## Y2InGaO6 in P-6m2, under an applied pressure of 2 GPa
DFT-PBEsol results
lattice constant a: 3.575 Å
lattice constant c: 11.75 Å
density: 5.852 g/cm³
mean distance to the nearest neighbour: 2.050 Å
shortest distance from In to its first shell of neighbours: 2.064 Å
longest distance from In to its first shell of neighbours: 2.112 Å

## Pb2Se2VO8Cl in P21, under an applied pressure of 2 GPa
DFT-r2SCAN results
lattice constant a: 8.230 Å
lattice constant b: 5.261 Å
lattice constant c: 10.54 Å
density: 6.144 g/cm³
mean distance to the nearest neighbour: 1.901 Å
shortest distance from O to its first shell of neighbours: 1.640 Å
expt.: Pb2Se2VO8Cl (monoclinic) at ambient pressure: density 5.926 g/cm³ (calculated from X-ray cell); Pb2Se2VO8Cl (P21): a = 8.333, b = 5.317, c = 10.71 Å (single crystal, 293 K, single-crystal X-ray diffraction, on the paper's own axes)

## CoCuAl5 in Cm, +0.5% biaxial strain in the (010) plane
DFT-PBEsol results
lattice constant a: 8.816 Å
lattice constant b: 2.780 Å
lattice constant c: 8.072 Å
density: 4.326 g/cm³
mean distance to the nearest neighbour: 2.535 Å
shortest distance from Al to its first shell of neighbours: 2.472 Å

## Sr2LuVO6 in Fm-3m
PBE+U results
lattice constant a: 8.106 Å

## Pb2ZrTiO6 in I4mm, +1.6% uniaxial strain along [001]
DFT-PBEsol results
lattice constant a: 5.647 Å
lattice constant c: 8.429 Å
density: 8.026 g/cm³
mean distance to the nearest neighbour: 2.044 Å
shortest distance from Pb to its first shell of neighbours: 2.535 Å
longest distance from Pb to its first shell of neighbours: 2.870 Å

## PtNiSi2 in Pmc21, -1.6% equibiaxial strain in (100)
DFT-PBE results
lattice constant a: 3.535 Å
lattice constant b: 5.768 Å
lattice constant c: 5.323 Å
density: 9.482 g/cm³
mean distance to the nearest neighbour: 2.328 Å
shortest distance from Pt to its first shell of neighbours: 2.389 Å

## PbGeSSe in Pmc21, -0.5% equibiaxial strain in (010)
DFT-PBEsol results
lattice constant a: 3.997 Å
lattice constant b: 4.188 Å
lattice constant c: 11.17 Å
density: 6.943 g/cm³
mean distance to the nearest neighbour: 2.528 Å
shortest distance from Pb to its first shell of neighbours: 2.833 Å

## GeSiN2O in Cm, -1% biaxial strain in the (001) plane
DFT-PBEsol results
lattice constant a: 5.581 Å
lattice constant b: 9.020 Å
lattice constant c: 5.005 Å
density: 3.816 g/cm³
mean distance to the nearest neighbour: 1.708 Å
shortest distance from Ge to its first shell of neighbours: 1.760 Å

## TaMoS4 in Cm, -0.75% biaxial strain in the (100) plane
PBE+D3(BJ) results
lattice constant a: 11.93 Å
lattice constant b: 3.210 Å
lattice constant c: 5.569 Å
density: 6.387 g/cm³
mean distance to the nearest neighbour: 2.416 Å
shortest distance from Mo to its first shell of neighbours: 2.410 Å

## ScPb2NbO6 in Pmm2, -3% equibiaxial strain in (010)
DFT-PBEsol results
lattice constant a: 3.882 Å
lattice constant b: 8.232 Å
lattice constant c: 4.105 Å
density: 8.206 g/cm³
mean distance to the nearest neighbour: 2.030 Å
shortest distance from O to its first shell of neighbours: 1.836 Å

## ordered CdS0.5Se0.5 in P3m1, -3.6% equibiaxial strain in (0001)
DFT-PBE results
lattice constant a: 4.136 Å
lattice constant c: 7.222 Å
density: 5.212 g/cm³
mean distance to the nearest neighbour: 2.571 Å
shortest distance from Cd to its first shell of neighbours: 2.550 Å
longest distance from Cd to its first shell of neighbours: 2.667 Å

## wurtzite ZnSe in P63mc
DFT-PBEsol results
lattice constant a: 3.980 Å
lattice constant c: 6.540 Å
density: 5.345 g/cm³
mean distance to the nearest neighbour: 2.441 Å
expt.: a = 4.01, c = 6.54 Å (wurtzite), density 5.28 g/cm³ (wurtzite)

## ordered InAs0.75Sb0.25 in Amm2, -4.5% equibiaxial strain in (001)
DFT-PBEsol results
lattice constant a: 4.187 Å
lattice constant b: 8.382 Å
lattice constant c: 13.00 Å
density: 5.865 g/cm³
mean distance to the nearest neighbour: 2.626 Å
shortest distance from As to its first shell of neighbours: 2.592 Å

## Sc2InGa2N5 in R-3m, +2.25% biaxial strain in the (0001) plane
DFT-PBE results
lattice constant a: 3.234 Å
lattice constant c: 38.02 Å
density: 5.992 g/cm³
mean distance to the nearest neighbour: 2.237 Å
shortest distance from In to its first shell of neighbours: 2.344 Å
longest distance from In to its first shell of neighbours: 2.344 Å

## ordered Hf0.5Zr0.5Ni3 in P-6m2, uniaxial [11-20] strain of +3%
DFT-PBE results
lattice constant a: 5.297 Å
lattice constant c: 4.269 Å
density: 9.763 g/cm³
mean distance to the nearest neighbour: 2.530 Å
shortest distance from Ni to its first shell of neighbours: 2.485 Å
longest distance from Ni to its first shell of neighbours: 2.942 Å

## Tm2Mn21B6 in Fm-3m
DFT-PBE results
lattice constant a: 10.77 Å